crystal & space group & system & functional & remark & top zone-centre optical mode [cm^-1] & experiment \\
\hline
hcp Pd & - & - & PBEsol & without LO-TO splitting & 224 & - \\
Cd4S3Se & P3m1 & - & r2SCAN+D4 & without LO-TO splitting & 298 & - \\
4H-SiC & P63mc & - & MEAM (force field) & without LO-TO splitting & 1205 & SiC (3-layer polytype, F-43m): highest zone-centre phonon 795 cm⁻¹ (Raman) \\
GeNiSi & F-43m & - & PBEsol & without LO-TO splitting & 274 & - \\
PbGeI4 & C2/m & - & PBE & without LO-TO splitting & 91 & - \\
InAlO3 & P6_3/mmc & ε_biax = +1% in the (0001) plane, all other strains zero & PBEsol & without LO-TO splitting & 747 & - \\
α-CuInSe2 & - & -0.75% biaxial strain parallel to (001) & PET-OMat-S+D3(BJ) (machine-learned potential) & without LO-TO splitting & 215 & unstrained CuInSe2 (I-42d): highest zone-centre phonon 212 cm⁻¹ (unpolarised far-infrared reflectivity) \\
PI3 & P6_3 & - & PET-OMat-S+D3(BJ) (machine-learned potential) & without LO-TO splitting & 294 & - \\
cubic perovskite KBiO3 & Pm-3m & - & PET-OMAD-S (machine-learned potential) & without LO-TO splitting & 542 & - \\
MgZnO2 & P3m1 & - & MACE-MPA-0+D3(BJ) (machine-learned potential) & without LO-TO splitting & 525 & - \\
WO3 & Pm-3m & - & SevenNet-0 (machine-learned potential) & without LO-TO splitting & 593 & - \\
rhombohedral Sb & R-3m & -1.5% biaxial strain in the (0001) plane, other dimensions held & PBEsol & without LO-TO splitting & 136 & unstrained Sb (rhombohedral beta-phase (grey arsenic type), R-3m): highest zone-centre phonon 149.2 cm⁻¹ (Raman spectroscopy) \\
Ga4AlPSb4 & Cm & - & PET-MAD-S 1.6 (machine-learned potential) & without LO-TO splitting & 331 & - \\
Co4GeSi3 & R3 & +1.5% axial strain along [0001] at fixed cross-section & PBEsol & without LO-TO splitting & 420 & - \\
HfZrNb2N4 & P2/m & - & SevenNet-0 (machine-learned potential) & without LO-TO splitting & 453 & - \\
gamma-GaSe & R3m & -1% biaxial strain in the (0001) plane & PBE+D3(BJ) & without LO-TO splitting & 307 & unstrained GaSe (γ, R3m): highest zone-centre phonon 307.4 cm⁻¹ (single crystal, 298 K, A1 mode, Raman scattering) \\
1T-SnSe2 & - & - & PBE+D3(BJ) & without LO-TO splitting & 240 & - \\
LuNaSSe & I4_1md & ε_[110] = +0.5%, uniaxial & PBE & without LO-TO splitting & 253 & - \\
zinc-blende GaSb & - & ε_[001] = +1.6%, uniaxial & PBE+D3 & without LO-TO splitting & 214 & GaSb (F-43m): highest zone-centre phonon 226 cm⁻¹ (by Raman scattering, on a bulk sample) \\
Pb2SeTe & P4mm & +1% uniaxial strain along [001] & PBEsol & without LO-TO splitting & 102 & - \\
Ca2TiSnO6 & P4/mmm & - & SevenNet-l3i5 (machine-learned potential) & without LO-TO splitting & 788 & - \\
In2PAs & P-4m2 & +4.5% axial strain along [001] at fixed cross-section & PBEsol & without LO-TO splitting & 276 & - \\
Ge3Sn & P-6m2 & - & GFN1-xTB (tight binding) & without LO-TO splitting & 240 & - \\
Cu6TaNbTe8 & P-42m & - & PBEsol & without LO-TO splitting & 264 & - \\